First-principles data

At the PET-OMat-S (machine-learned potential) level, Ge$_4$SSe$_2$Te (space group P4/mmm, No. 123) (remark: without LO-TO splitting) shows an ω$_{max}$(Γ) of 179 cm⁻¹.
At the MEAM (force field) level, B2 CoTi (space group Pm$\bar{3}$m, No. 221) (+3% isotropic strain within the (110) plane) (remark: without LO-TO splitting) shows an ω$_{max}$(Γ) of 315 cm⁻¹.
According to DFT-r2SCAN, Y2Ni2Te (space group P-6m2) (remark: without LO-TO splitting) has an ω$_{max}$(Γ) of 240 cm⁻¹.
At the DFT-HSE06 level, Ta2Al (space group P63/mmc) (remark: without LO-TO splitting) shows an ω$_{max}$(Γ) of 366 cm⁻¹.
At the DFT-HSE06 level, Au3InAl2 (space group P4/mmm) (remark: without LO-TO splitting) shows an ω$_{max}$(Γ) of 253 cm⁻¹.
According to HSE12, MnCo (space group Pm$\bar{3}$m, No. 221) (remark: doubtful; without LO-TO splitting) has an ω$_{max}$(Γ) of 243 cm⁻¹.
At the DFT-PBEsol level, BaSrZnMoO6 (space group F-43m) (remark: without LO-TO splitting) shows an ω$_{max}$(Γ) of 801 cm⁻¹.
At the DFT-PBEsol level, Lu2WMo (space group P4mm) (remark: without LO-TO splitting) shows an ω$_{max}$(Γ) of 236 cm⁻¹.
According to MACE-MPA-0 (machine-learned potential), SnNi$_4$Y (space group Cmmm, No. 65) (using the YNi$_4$Ge cell parameters) (remark: without LO-TO splitting) has an ω$_{max}$(Γ) of 370 cm⁻¹.
Experiment gives NaS (P63/mmc) a highest zone-centre phonon of 450 cm⁻¹ (powder, Raman). At the DFT-PBEsol level, NaS (sodium disulfide) (space group Cmce, No. 64) (remark: without LO-TO splitting) shows an ω$_{max}$(Γ) of 454 cm⁻¹.
At the MACE-MPA-0 (machine-learned potential) level, ordered Ga$_{0.8}$Al$_{0.2}$Sb (space group Imm2, No. 44) (remark: without LO-TO splitting) shows an ω$_{max}$(Γ) of 284 cm⁻¹.
According to PET-OMat-S (machine-learned potential), RbK5P2 (space group P3m1) (remark: without LO-TO splitting) has an ω$_{max}$(Γ) of 157 cm⁻¹.
According to PET-OMat-S (machine-learned potential), InY$_3$N (space group Pm$\bar{3}$m, No. 221) (remark: without LO-TO splitting) has an ω$_{max}$(Γ) of 401 cm⁻¹.
At the DFT-PBEsol level, NbTaAu$_2$Ag$_4$S$_8$ (space group P$\bar{4}$m2, No. 115) (-2% isotropic strain within the (001) plane) (remark: without LO-TO splitting) shows an ω$_{max}$(Γ) of 386 cm⁻¹.
According to DFT-r2SCAN, Co$_3$N (tricobalt nitride) (space group P$\bar{6}$m2, No. 187) (remark: without LO-TO splitting) has an ω$_{max}$(Γ) of 555 cm⁻¹.
According to SevenNet-0 (machine-learned potential), Na2TlInF6 (space group R3) (remark: without LO-TO splitting) has an ω$_{max}$(Γ) of 428 cm⁻¹.
At the DFT-PBEsol level, ZnAg$_2$SiO$_4$ (space group Pc, No. 7) ((001) biaxial strain, ε$_∥$ = +3%, ε$_⊥$ = 0) (remark: without LO-TO splitting) shows an ω$_{max}$(Γ) of 857 cm⁻¹.
According to DFT-PBEsol, L-Mg$_2$NF (remark: without LO-TO splitting) has an ω$_{max}$(Γ) of 566 cm⁻¹.
According to DFT-PBEsol, In$_2$NSb (space group P3m1, No. 156) (using the In$_2$NAs cell parameters) (remark: without LO-TO splitting) has an ω$_{max}$(Γ) of 530 cm⁻¹.
According to r2SCAN+D3(BJ), 3R-Lu$_2$CCl$_2$ (under 3 GPa pressure) (remark: without LO-TO splitting) has an ω$_{max}$(Γ) of 575 cm⁻¹.
At the GFN1-xTB (tight binding) level, ordered Sn$_{0.25}$Si$_{0.75}$ (space group Pmmn, No. 59) (-2.25% isotropic strain within the (010) plane) (remark: without LO-TO splitting) shows an ω$_{max}$(Γ) of 506 cm⁻¹.
At the DFT-PBEsol level, Zn$_3$HgMgS$_3$Te$_2$ (space group Cm, No. 8) (remark: without LO-TO splitting) shows an ω$_{max}$(Γ) of 340 cm⁻¹.
According to DFT-PBEsol, Ge$_2$Si$_3$C$_3$ (space group P3m1, No. 156) ([11$\bar{2}$0]–[1$\bar{1}$00] shear strain: +3%) (remark: without LO-TO splitting) has an ω$_{max}$(Γ) of 802 cm⁻¹.
At the DFT-HSE06 level, PtCu2 (space group Fm-3m) (remark: without LO-TO splitting) shows an ω$_{max}$(Γ) of 189 cm⁻¹.